First-principles data

Compound	Space group	Case	Theory	Remark	Result	expt.
MgSO4	I-4	(100) surface, 10.4 Å film	HSE06	-	calculated smallest direct gap 6.662 eV	-
SnSb3	Pmm2	-	r2SCAN	doubtful: the cell may not be fully relaxed	lattice constant a 4.313 Å; lattice constant b 6.179 Å; lattice constant c 4.441 Å	-
Sn2Ni2NbY	R3m	Ba atom occupying an Y lattice site (Ba(Y)), 1 out of 4	mBJ	-	calculated widest gap near the Fermi level 0.230 eV; calculated gap between filled and empty levels 0.000 eV	-
TaW3GeSi7	P4mm	Nb substituting for W (next to 10 Si), 16.7% Nb	SCAN	-	density of states within about 0.4 eV of the Fermi level 0.224 states/eV per atom	-
D019 Ir3W	-	-	PBEsol	-	volume 14 Å³ per atom	volume = 14.35 Å³/atom (diffraction)
PtRh2Nb	P4/mmm	Ta atom occupying a Nb lattice site (Ta(Nb)), 1 out of 8	r2SCAN+SOC	-	density of states within about 0.4 eV of the Fermi level 0.555 states/eV per atom	-
Y3C2	-	(11-20) film, about 7 Å thick, with Lu for the outermost Y	r2SCAN	-	density of states within about 0.2 eV of the Fermi level 0.361 states/eV per atom	-
ZnGeO3 (zinc metagermanate)	Pnma	Ti atom occupying a Ge lattice site (Ti(Ge)), 25% Ti doping	HSEsol	-	calculated widest gap near the Fermi level 4.522 eV; calculated gap between filled and empty levels 4.522 eV	-
moncheite (platinum ditelluride)	-	Ag atom occupying a Pt lattice site (Ag(Pt)), 1 out of 9	HSE06	-	density of states within about 0.4 eV of the Fermi level 0.312 states/eV per atom	-
CuAu	Pm-3m	Zr atom occupying an Au lattice site (Zr(Au)), 1 out of 16	HSE06	-	density of states within about 0.4 eV of the Fermi level 0.239 states/eV per atom	-
Ti2HfSe	Cmcm	-	HISS	-	calculated band gap 0.0 eV	-
Pd5Ca4Ba	P4/mmm	-	BEEF-vdW	-	density of states within about 0.4 eV of the Fermi level 0.368 states/eV per atom	-